{"formula": "wakefieldite (VYO4)", "xc": "r2SCANh", "computed bandgap energy [eV]": 4.26, "measured": "band gap 3.8 eV (zircon, single crystal, optical absorption and reflectance)"}
{"formula": "zinc-blende InP", "sg": "F-43m", "xc": "r²SCAN", "bulk elastic modulus [GPa]": 68, "measured": "bulk modulus 72.7 GPa"}
{"formula": "ordered Cd0.5Zn0.5Te", "sg": "I-42d", "xc": "HSE", "computed bandgap energy [eV]": 1.79}
{"formula": "Ba3Sc2O6 (barium scandium oxide)", "sg": "I4/mmm", "xc": "G0W0 from r2SCAN, before the exciton", "computed QP gap Eg (G₀W₀, no e–h interaction) [eV]": 3.80}